Calculated properties

HSE12s gives pseudobrookite-type O5Sc2Ti a calculated E_gap of 5.38 eV.

HSE predicts that the (11-20) surface of In2Ga2BAs5 (R3m) (8.0 Å film) has a calculated E_gap of 1.33 eV.

SOGGA predicts that a Fe2GePY(100) slab (I4mm) (3.9 Å slab) has a calculated E_gap of 0.00 eV.

HSE predicts that Au2Ca2Cu (Immm) has a calculated E_gap of 0.00 eV.

v2-sregTM predicts that a BMg2Pd2Pt4(101) slab (I4/mmm) (13.9 Å slab) has a calculated E_gap of 0.00 eV.

r²SCAN+SOC predicts that the (110) surface of ScZr3Cu4 (P4/mmm) (6.8 Å film) has a calculated E_gap of 0.00 eV.

HSE gives Sc4Ni4GaSi3 (P2/m) a calculated E_gap of 0.00 eV.

HISS gives a MoTi4(001) slab (P21/m) (8.0 Å slab) a calculated E_gap of 0.00 eV.

r²SCAN+rVV10 predicts that Mg2Cd3Se2Te3 (Imm2) has a calculated E_gap of 1.50 eV.

r²SCAN+SOC predicts that a LaSeSn(100) slab (P4/nmm) (8.4 Å slab) has a calculated E_gap of 0.00 eV.

As measured, Mg0.5Zn0.5O (alloy) has a band gap of 4.5 eV (film, metastable solid solution). HSE gives MgZnO2 (P-4m2) a calculated E_gap of 3.43 eV.

vdW-DF-cx predicts that a NNi2Si2Sr(100) slab (I4/mmm) (9.5 Å slab) has a calculated E_gap of 0.00 eV.

GGA-PBEsol predicts that a GeLa2S5(100) slab (Pbam) (3.9 Å slab) has a calculated E_gap of 0.70 eV.

HSE predicts that a LuNi(010) slab (Pnma) (6.0 Å slab) has a calculated E_gap of 0.00 eV.

r²SCAN+SOC predicts that Ge2Pd2Pt (Cmc21) has a calculated E_gap of 0.00 eV.

mTASK predicts that AgHgRbSe2 (I-4m2) has a calculated E_gap of 1.08 eV.

HSE predicts that the (11-20) surface of BaPd2Ga (R-3m) (4.4 Å film) has a calculated E_gap of 0.00 eV.

GAM predicts that MoN2Na4OS (P1) has a calculated E_gap of 2.13 eV.

GGA-PBEsol gives B4FeTa (P6/mmm) a calculated E_gap of 0.00 eV.

N12 gives a GeMnPr(100) slab (P4/nmm) (4.0 Å slab) a calculated E_gap of 0.00 eV.

HSE06+D3(BJ) gives Ti2Pt3Se10 (C2/m) a calculated E_gap of 0.52 eV.

Measurements on PbSnO3 (Fd-3m) find a band gap of 2.8 eV (powder, UV-vis diffuse reflectance). GGA-PBEsol gives lead metastannate (PbSnO3) (C2/m) a calculated E_gap of 1.84 eV.

HSE gives cesium hexachlorotantalate(V) (CsTaCl6) (C2/m) a calculated E_gap of 4.10 eV.

GGA-PBEsol gives Ag8Pd3 (C2/m) a calculated E_gap of 0.00 eV.